Computed values

Task: estimate the PBEsol result for neutral V_Te (site 1 of 2) in monoclinic Y4SiSbTe2 (P2/m) (32-atom host supercell).
Answer: density of states within about 0.4 eV of the Fermi level 0.334 states/eV per atom

Q: What does HSE06 give for the orthorhombic Nb3V5(010) surface (Cmmm) (11.1 Å thin film)?
A: The work function is 4.88 eV.

Task: estimate the HSE06 result for CaAuZn2Ga (Fmm2).
Answer: density of states within about 0.4 eV of the Fermi level 0.393 states/eV per atom, shear modulus (Hill average) 16.82 GPa, Young's modulus (Hill average) 46.42 GPa, Poisson's ratio (Hill average) 0.380, longitudinal speed of sound in a polycrystal 3.470 km/s and transverse speed of sound in a polycrystal 1.525 km/s

Task: estimate the r2SCAN+rVV10 result for Sn_Bi in triclinic Pd3Bi2MnO8 (P-1) (on 1 of 4 sublattice sites) (remark: doubtful: it includes the strain energy of another functional's geometry).
Answer: substitution energy 0.08 eV

Task: estimate the HSE12 result for the monoclinic In2Al3PAs4(010) surface (Cm) (6.1 Å thin film).
Answer: computed band gap 1.26 eV

Q: What does PET-MAD-S 1.6+D3(BJ) (machine-learned potential) give for SrAuBiSe3 (P21/m)?
A: The lowest optical phonon at the zone centre (negative if imaginary) is 24.38 cm⁻¹.

Q: What does ωB97X give for substitutional K on the Ti site in anatase O$_{2}$Ti (No. 141) (sublattice concentration 1/10) (remark: doubtful)?
A: The computed widest gap near the Fermi level is 3.439 eV, the net spin moment of the cell is 2.75 μB and the largest spin moment on one atom is 0.735 μB.
Experiment gives undoped O2Ti (anatase, I41/amd) a band gap of 3.3 eV (powder, UV-vis diffuse reflectance).

Q: What does PBEsol give for a (110) film of V5Cr3 (about 8 Å thick, with Ti for the outermost Cr)?
A: The mean distance to the nearest neighbour is 2.457 Å, the height between the outermost atoms is 6.659 Å and the distance from a replaced site to the nearest atom of the rest of the film is 2.538 Å.

Task: estimate the mBEEF result for In_Ag in tetragonal AgCu8 (I4/mmm) (on 1 of 5 sublattice sites).
Answer: density of states within about 0.4 eV of the Fermi level 0.284 states/eV per atom

Q: What does r2SCAN give for S_C in monoclinic La2Ru2CGe2 (C2/m) (on 1 of 4 sublattice sites)?
A: The substitution energy is -1.57 eV.

Q: What does PET-OMat-S (machine-learned potential) give for the tetragonal PrCu9Cd2(100) surface (P4/mbm) (4.2 Å thin film)?
A: The surface energy is 1.29 J/m2.

Task: estimate the mBEEF result for neutral V_Sb (site 2 of 2) in trigonal Ga6P3AsSb2 (P3m1) (36-atom host supercell) (remark: doubtful).
Answer: net spin moment of the cell 0.374 μB and largest spin moment on one atom 0.039 μB

Task: estimate the HSE06 result for cubic Na3LiTi4Ir4Sn4 (P-43m).
Answer: formation energy -0.54 eV/atom

Q: What does r2SCAN give for the orthorhombic Ti3W(001) surface (Cmcm) (4.4 Å thin film)?
A: The density of states within about 0.2 eV of the Fermi level is 1.497 states/eV per atom.

Task: estimate the HSE06 result for the monoclinic OsSbTe(110) surface (P2_1/c) (8.9 Å thin film).
Answer: computed band gap 0.00 eV

Task: estimate the BEEF-vdW result for eta-carbide-type Ti4Ni2O (remark: doubtful: it includes the strain energy of another functional's geometry).
Answer: formation energy -1.04 eV/atom

Task: estimate the HSE06 result for the tetragonal AgZn2AlSe4(100) surface (I-42m) (5.8 Å thin film).
Answer: electron affinity 4.03 eV

Q: What does PBEsol give for trigonal CoNi2Ga6 (P-3m1)?
A: The volume is 14.7 Å³/atom.

Task: estimate the HSE12s result for rhombohedral Y2PTe (R-3m).
Answer: density of states within about 0.4 eV of the Fermi level 0.322 states/eV per atom

Q: What does HSE06 give for orthorhombic AgGaSTe (I2_12_12_1)?
A: The lattice constant a is 5.916 Å, the lattice constant b is 6.284 Å, the lattice constant c is 11.19 Å, the density is 5.386 g/cm³, the mean distance to the nearest neighbour is 2.472 Å and the mean distance from Ga to its 4 nearest neighbours is 2.461 Å.

Task: estimate the r2SCAN result for trigonal Pd2P (P31m).
Answer: density of states within about 0.4 eV of the Fermi level 0.500 states/eV per atom

Q: What does PBEsol give for the (010) surface of Cd4ZnS4Te (Imm2) (8.3 Å film)?
A: The ionization potential is 5.14 eV.

Task: estimate the r2SCAN result for neutral V_Rh in tetragonal RhPtPd6 (P4/mmm) (32-atom host supercell).
Answer: density of states within about 0.4 eV of the Fermi level 1.631 states/eV per atom

Q: What does r2SCAN+D3(BJ) give for a 2D slab of monoclinic Ag2CdP2S6 (C2/c) (2 ML)?
A: The ionization potential is 6.39 eV.

Q: What does r2SCAN give for the tetragonal Ir8Co(100) surface (I4/mmm) (12.1 Å thin film)?
A: The computed band gap is 0.00 eV.

Q: What does PBEsol+U give for LaRh2Si2 (Fmmm)?
A: The density of states within about 0.4 eV of the Fermi level is 0.527 states/eV per atom.

Task: estimate the r2SCAN result for tetragonal AgZn4 (I4/mmm) (remark: doubtful).
Answer: density of states within about 0.4 eV of the Fermi level 0.247 states/eV per atom

Task: estimate the r2SCAN result for neutral P_Co in monoclinic MnCoP6 (C2/m) (32-atom host supercell).
Answer: mean outward shift of the defect site's first shell of neighbours 0.160 Å and largest shift of a host atom 0.172 Å

Q: What does HSE06 give for As_Ge in cubic antiperovskite Ca3GeO (Pm-3m) (on 1 of 8 sublattice sites)?
A: The computed widest gap near the Fermi level is 0.537 eV and the computed gap between filled and empty levels is 0.000 eV.
Experimentally, undoped Ca3GeO (Imma) has a band gap of 0.8 eV (powder, diffuse reflectance).

Task: estimate the DD-r2SCANH result for Mg_Al (site 3 of 3) in monoclinic InGa4Al3N8 (Cm) (on 1 of 9 sublattice sites).
Answer: computed gap between filled and empty levels 0.000 eV

Q: What does r2SCAN give for Nb_V in tetragonal HfTiV2Ge2 (I4mm) (on 1 of 10 sublattice sites)?
A: The substitution energy is 0.07 eV.

Task: estimate the WC result for AlB2-type ZrB2 (P6/mmm).
Answer: density of states within about 0.4 eV of the Fermi level 0.104 states/eV per atom